Simulation summary

Ba4Sb3 [No. 220] was studied in SevenNet-0 (machine-learned potential), where its V/N equals 42.4 A^3/atom.
Within PET-OMAD-S (machine-learned potential), W2N [No. 141] is found to have a V/N of 12.0 A^3/atom.
HfTi4N5 [I4/m] (-3% biaxial strain in the (100) plane) was studied in DFT (PBEsol), where its V/N equals 9.4 A^3/atom.
MnFeCoNi [No. 25] was studied in MEAM (force field), where its V/N equals 11.5 A^3/atom.
Within DFT (PBEsol), Li3SbO4 [I4/mmm] (+2.4% biaxial strain in the (001) plane) is found to have a V/N of 9.4 A^3/atom. Measurements on unstrained Li3SbO4 (P2/c) find a volume of 9.49 Å³/atom (293 K, diffraction).
Within PBE+D3(BJ), WMoS4 [No. 160] ((0001) plane strained biaxially by +2.25%) is found to have a V/N of 17.9 A^3/atom.
InGaAsSb [No. 25] ((010) plane strained biaxially by -1.5%) was studied in r2SCAN meta-GGA, where its V/N equals 28.1 A^3/atom.
Within spline MEAM (force field), hexagonal diamond Si [No. 194] ((10-10) plane strained biaxially by +1%) is found to have a V/N of 20.3 A^3/atom. In experiments on unstrained Si (Fd-3m), the volume is 20.02 Å³/atom (298 K, diffraction).
KRb3Ni2O4 [Amm2] was studied in SevenNet-l3i5 (machine-learned potential), where its V/N equals 22.9 A^3/atom.
Cu4Zn4AsP3 [No. 215] ((001) plane strained biaxially by -3%) was studied in PET-OMAD-S (machine-learned potential), where its V/N equals 14.8 A^3/atom.
HfZr3O8 [No. 115] was studied in MACE-MPA-0 (machine-learned potential), where its V/N equals 11.6 A^3/atom.
AlPO4 [No. 82] (uniaxial strain ∥ [110]: -1.2%) was studied in AM05, where its V/N equals 14.6 A^3/atom. Experimentally, unstrained AlPO4 (P3121) has a volume of 12.86 Å³/atom (diffraction).
Within r2SCAN meta-GGA, Cu3TaSe2S2 [No. 35] is found to have a V/N of 21.7 A^3/atom.
MgCdCu4Si2Se8 [No. 6] was studied in PET-OMat-S+D3(BJ) (machine-learned potential), where its V/N equals 21.8 A^3/atom.
Within DFT (PBE), SnGe [No. 194] is found to have a V/N of 25.2 A^3/atom.
Within SevenNet-l3i5 (machine-learned potential), GeSi5N8 [No. 82] ((001) plane strained biaxially by -0.8%) is found to have a V/N of 10.0 A^3/atom.
IrCu [No. 123] was studied in DFT (PBE), where its V/N equals 13.4 A^3/atom.
Within Tersoff (force field), SiGe [No. 194] (uniaxial strain ∥ [11-20]: -2.4%) is found to have a V/N of 21.0 A^3/atom.
Ga5P4As [Imm2] was studied in GFN1-xTB (tight binding), where its V/N equals 22.8 A^3/atom.
Sr2ZrSnO6 [No. 225] was studied in PET-OMat-S (machine-learned potential), where its V/N equals 14.2 A^3/atom.
SnGeO2 [No. 129] was studied in rev-vdW-DF2, where its V/N equals 16.0 A^3/atom.
Within DFT (PBE), Zn3O2S [No. 44] (6 GPa) is found to have a V/N of 13.8 A^3/atom.
Within DFT (PBE), InBP2 [R3m] is found to have a V/N of 18.5 A^3/atom.
Within rigid-ion Morse (force field), MgZnSn2O6 [No. 146] (6 GPa) is found to have a V/N of 10.9 A^3/atom.